Computed values

Formula & Space group & System & Theory & Remark & Result & lab value \\
\hline
NiZn3 & Pm-3m & constrained to the NiPt3 lattice & DFT (PBE) & - & magnetic moment 0.0 Bohr magnetons per atom & - \\
La2FeScO6 & R-3 & -3% [0001] uniaxial strain & WC & - & density of states within about 0.2 eV of the Fermi energy 0.185 states/eV per atom; spin polarization near the Fermi level -3.39 %; largest local spin magnetic moment μ_spin 3.824 Bohr magnetons & - \\
Ni2SSe & P3m1 & - & rSCAN & - & volume per atom 17 A^3/atom & - \\
ordered Ta0.5Nb0.5O2 & P21/c & - & TPSS & - & density of states within about 0.4 eV of the Fermi energy 0.421 states/eV per atom & - \\
β-quartz GeO2 & P6222 & - & DFT-LDA & - & m_e* 0.44 m0 & - \\
LaYO3 & P3m1 & under biaxial strain of -3.6% in the (0001) plane, other dimensions fixed & DFT (PBEsol) & doubtful & minimum first-shell coordination distance d_min of Y 2.161 Å; distance from yttrium to the furthest atom in its first coordination sphere 2.201 Å & - \\
SrGa2ZrO6 & R32 & constrained to the SrAl2ZrO6 lattice & DFT (PBEsol) & - & mean NN distance 1.958 Å; average nearest-neighbor distance at the 6-coordinate Ga site 1.917 Å & - \\
cubic Mn3Ga & Fm-3m & +4.5% [110] uniaxial strain & DFT (r2SCAN) & - & density of states within about 0.2 eV of the Fermi energy 0.711 states/eV per atom; Fermi velocity averaged over the Fermi surface 2.789 10⁵ m/s; spin polarization near the Fermi level -11.46 %; largest local spin magnetic moment μ_spin 3.410 Bohr magnetons & unstrained Mn3Ga (I4/mmm): ordered moment = 2 μB (powder, for Mn, neutron diffraction) \\
AuInCl4 & C2/m & - & PBE+D3(BJ) & - & calculated band gap 0.9 eV & - \\
ZrNb2MoN4 & Cm & - & MACE-MPA-0 (machine-learned potential) & - & volume per atom 11 A^3/atom & - \\
Ta3Mo3N4 & P4mm & +4.5% [001]/[110] shear strain & MACE-MPA-0 (machine-learned potential) & - & strain-induced change in total energy 4.630 meV per atom; shear stress τ 2.834 GPa & - \\
ordered SbTa0.5Nb0.5S4 & - & two-dimensional crystal, -0.5% equibiaxial in-plane strain & PET-OMAD-S (machine-learned potential) & - & strain-induced change in total energy 0.463 meV per atom; mean in-plane 2D stress (positive = tensile) -0.388 N/m & - \\